Computed values

crystal & space group & system & lab value & theory & remark & result \\
\hline
GeSSe & - & two-dimensional crystal & - & r2SCAN & doubtful & E_vac − E_CBM 5.84 eV \\
GeSi₅N₈ & I4̄ & at 12 GPa & - & GFN1-xTB (tight binding) & - & average volume per atom 10.1 Å3/atom \\
Al2SeS & P-6m2 & -0.75% biaxial strain in the (0001) plane & - & PBE+D3(BJ) & - & lowest zone-center optical phonon frequency (negative if imaginary) 23.39 1/cm; relative permittivity εr (electronic contribution, averaged over directions) 6.423; isotropically averaged refractive index n(λ → ∞) 2.534; Δn (ne − no) -0.342 \\
Ag2PbPBr & Cmmm & - & - & r2SCAN & - & density 7.000 g/cm^3; average nearest-neighbour interatomic distance 2.586 Å; lattice parameter a 5.692 Å; unit-cell edge length b 7.534 Å; length of lattice vector c 5.906 Å; average distance from the Ag site to its 8 nearest neighbors 2.999 Å \\
anatase-type ZrO2 & I41/amd & +1.5% biaxial strain in the (001) plane & unstrained ZrO2 (P21/c): volume 11.70 Å³/atom (diffraction) & rigid-ion Morse (force field) & - & average volume per atom 14.5 Å3/atom \\
NiMgTi₂O₆ & R3 & - & - & rigid-ion Morse (force field) & - & Voigt–Reuss–Hill shear modulus 80.95 GPa; Hill-averaged Young's modulus 209.5 GPa; c11 330.6 GPa; c12 131.0 GPa; c13 84.80 GPa; c33 277.5 GPa \\
Ge4S2SeTe & Pm & -2% biaxial strain in the (001) plane & - & rev-vdW-DF2 & - & average volume per atom 22.8 Å3/atom \\
SrNiOTe & Cmcm & at 4 GPa & - & PBE & - & average volume per atom 20.6 Å3/atom \\